Formula; Space group; System; Method; Remark; Calculated electronic band gap [eV]; expt.
orthorhombic Ni2 Re1; Cmcm; -; HISS; -; 0.0; -
triclinic Cu1 Nb2 O1 S5; P1; +4.5% axial strain along [010] at fixed cross-section; PBEsol+U; -; 0.0; -
trigonal Br1 Cl1 H2 O2 Sr2; P3m1; -; DSH; -; 7.6; -
c-BAs; -; -; vdW-DF-C09; -; 1.4; band gap = 1.82 eV (cubic (zinc blende), single crystal, 300 K, UV-visible absorption)
hexagonal Nb1 Ni1 Si1; P-62m; -; r2SCAN+rVV10+SOC; -; 0.0; -
Pb4Se5S3; Cm; -; HSE06; doubtful; 0.3; -
monoclinic As1 Nb1 Si3 Ta1; Cm; in the TaNbAsP3 lattice; HSE06; -; 0.0; -
monoclinic Al1 Si1 Te3; C2/m; (001) biaxial strain, ε = +1.5%; HSE06; -; 1.7; -
orthorhombic Cd1 Sb2; Pna2_1; -; HSE06; -; 1.2; -
monoclinic Cd1 Hg1 Se1 Te1; Pm; +1.6% axial strain along [001] at fixed cross-section; sX-LDA; -; 0.3; -
trigonal As1 Nb1 O6 Sn1; P312; -; PBEsol+SOC; -; 1.4; -
cubic Rh1 Sn2; Fm-3m; (001) biaxial strain, ε = -1%; HSE06; -; 0.0; unstrained Rh1 Sn2 (C16, I4/mcm): band gap = 0 eV (a metal, no gap)
orthorhombic Al3 Co2 Fe4 Si3; Imm2; -; HSE06; -; 0.0; -
orthorhombic Fe4 Si3 Sn1 Y2; Amm2; -; HSE06; -; 0.0; -
Ca3InAsO3; P63/mmc; -; HSE06; -; 0.8; -
orthorhombic Cl1 Ga1; Cmcm; under uniaxial strain of -0.8% in the [001] direction; HSE06+D3(BJ); doubtful: it relaxed to a cell whose proportions differ from the given one's by over 8%; 1.5; -